Q: What does PBEsol+D3(BJ) give for C4F6 in R-3m?
A: The atomic volume is 11.9 Å3/atom.

Q: What does r2SCAN+D3(BJ) give for C13H16Ru in P212121, no. 19 (at p = 4 GPa) (remark: doubtful: the cell isn't fully relaxed)?
A: The atomic volume is 7.1 Å3/atom.
Experimentally, C13H16Ru (P212121) at ambient pressure has a volume of 8.90 Å³/atom (150 K, diffraction).